When Pt2SeO (P4/mmm) is calculated with DFT-r2SCAN, the density of states within about 0.2 eV of the Fermi level is 0.574 states/eV per atom and the mean Fermi velocity is 7.517 10⁵ m/s.

When C4H3N3 (Pc) (at 3 GPa) is calculated with r²SCAN+D3(BJ), the volume is 9 Å³/atom. Experimentally, C4H3N3 (Pc) at ambient pressure has a volume of 10.74 Å³/atom (158 K, diffraction).

When CrCo2CuN (P4/mmm) is calculated with BEEF-vdW, the net moment is 0.9 μB/atom.

We ran DFT-r2SCAN on V7Ag (I4/mmm) and found that its volume is 14 Å³/atom.

When Bi2SeO6 (Ccce) is calculated with DFT-HSE06, the theoretical smallest direct gap is 3.440 eV and the median energy of the optical transitions is 7.742 eV.

We ran mTASK on Ca2PbBiO6 (R3) and found that its density of states within about 0.2 eV of the Fermi level is 0.161 states/eV per atom.

When ordered ReSe1.5Te0.5 (P3m1) is calculated with r²SCAN+rVV10, the density of states within about 0.2 eV of the Fermi level is 0.976 states/eV per atom.

We ran SOGGA on Mo2Ni (I4/mcm) and found that its density of states within about 0.2 eV of the Fermi level is 1.037 states/eV per atom.

When Fe4MnPdPt4Ni2 (P4mm) is calculated with HSE12s, the theoretical band gap is 0.0 eV.

We ran MACE-MPA-0 (machine-learned potential) on MgCdZn2O4 (R3m) (-1% uniaxial strain along [0001]) and found that its volume is 13 Å³/atom.

We ran DFT-r2SCAN on Nb5W4 (I4/mmm) and found that its lattice constant a is 9.731 Å, its lattice constant c is 3.224 Å, its density is 13.05 g/cm³ and its mean distance to the nearest neighbour is 2.773 Å.

When SrAg2SnS3Se (P21) is calculated with optPBE-vdW (remark: doubtful: it includes the strain energy of another functional's geometry), the energy relative to the P1 order is -0.967 meV/atom.

We ran OFR2 on CaAg2Si2 (I4/mmm) and found that its density of states within about 0.2 eV of the Fermi level is 0.282 states/eV per atom.

We ran DFT (LDA) on CaInI3 (P21/m) and found that its theoretical band gap is 2.5 eV.

When WRhCoCu (F-43m) is calculated with PBEsol+SOC, the theoretical band gap is 0.0 eV.

When C6N6O3 (P21) (at 4 GPa) is calculated with rVV10 (remark: doubtful), the hole mass (harmonic mean over directions) is 3.338 m_e.

When rhombohedral V2O3 is calculated with r²SCAN+SOC, the net moment is 0.8 μB/atom.

We ran MACE-MPA-0 (machine-learned potential) on a two-dimensional (2D) nanosheet of Ti2MoS6 and found that its energy of formation is -1.0 eV/atom.

We ran DFT-r2SCAN on Li2CdPbO4 (Imma) (Imma order with 46% unlike pairs) and found that its theoretical band gap is 1.1 eV.

We ran HSEsol on a two-dimensional (2D) nanosheet of InI3 and found that its theoretical band gap is 2.8 eV.

When LaCrC2 (Amm2) (at 8 GPa) is calculated with DFT-HSE06, the net moment is 0.4 μB/atom.

When InGeP (P3m1) is calculated with DFT-r2SCAN, the onset of strong absorption (10 per μm) is 1.908 eV, the reflectance at 589 nm is 41.34 %, the refractive index at 589 nm is 4.328, the extinction coefficient at 589 nm is 1.061, the refractive index at 193 nm is 1.225 and the extinction coefficient at 193 nm is 2.582.

We ran TASK on Ba2Zr2N5 (P4/mmm) (on the lattice of Ba2Zr2O5) and found that its density of states within about 0.2 eV of the Fermi level is 0.784 states/eV per atom.

When rhombohedral BN is calculated with rVV10, the hole mass (harmonic mean over directions) is 0.936 m_e.